Calculated properties

## Ni4Al3Si5 (R3m)
r²SCAN results
ρ_calc: 4.69 g/cm^3
E_hull (compound itself excluded from the hull): 7 meV per atom
E_coh per atom: 4.90 eV/atom
density of states at the Fermi level: 0.24 per eV per atom

## tetragonal Zn2GeS4 (I-42m, tetragonal)
HSE results
calculated electronic band gap: 3.65 eV

## Bi in +2% strained Si(001) in the presence of Br (Δμ = −0.5 eV)
r²SCAN results
E_surf: 0.811 J m-2
chemical potential at which the surface clears: -1.10 eV
average surface stress τ_avg: 0.0889 N/m
phase-boundary distance: 0.58 eV
seg. energy: -2.07 eV

## sample of Ge with an initial Ga concentration of 4×10²⁰ cm⁻³ in the top 60 nm and a background P concentration of 1×10¹⁸ cm⁻³, held at 700 °C for 0.06 seconds
VASP (LDA) results
electrically active surface concentration: 32.6 10¹⁹ cm⁻³

## orthorhombic GeS (Pnma), (011) surface
r2SCAN+rVV10 results
VBM depth below vacuum (semi-local functional): 5.45 eV
EA (semi-local DFT): 4.22 eV
experimental value: GeS (Pnma): electron affinity = 4.11 eV (photoemission ionisation energy minus band gap); GeS (orthorhombic layered, Pnma): ionisation energy = 5.74 eV (XPS)

## ZrO2: monoclinic ZrO2 with 1 N and 3 H added, and 2 O removed, in charge state +2, structure f9fa1b
Our DFT code (PBEsol) results
energy relative to the initial configuration: -0.62 eV

## trigonal CoPtGa3 (P3m1, trigonal)
r²SCAN results
ρ_calc: 10.39 g/cm^3
E_hull (compound itself excluded from the hull): 69 meV per atom
E_coh per atom: 4.17 eV/atom
density of states at the Fermi level: 0.45 per eV per atom

## SnSe2 (P-3c1)
optB86b-vdW results
ΔH_f: -0.33 eV/atom
experimental value: SnSe2 (P-3m1): formation enthalpy = -121.34 kJ/mol

## monoclinic Pb2Bi2U2O11 (Pm, monoclinic)
r²SCAN results
net magnetic moment μ: 0.00 Bohr magnetons per atom

## equimolar monolayer of CH3, fluorine and hydrogen on the silicon (111) surface under a strain of −1.5%
GGA-PBEsol results
grafting energy E_graft: -0.193 eV per site

## tetragonal VAu4 (I4/m, tetragonal)
r²SCAN results
site magnetic moment (max.): 2.39 μ_B
net magnetization: 0.00 T
modulus of the electron spin polarization P(E_F): 0.0 %
energy change from FM to the most stable non-FM ordering: -98 meV per magnetic atom
experimental value: ordered moment = 1 μB (for V, pulsed-field magnetization), saturation moment per atom = 0.2 μB (0 K, approximate value, ordered alloy)

## triclinic B4O5S (P1, triclinic)
r2SCAN+rVV10 results
ρ_calc: 2.07 g/cm^3
E_hull (compound itself excluded from the hull): 39 meV per atom
E_coh per atom: 6.45 eV/atom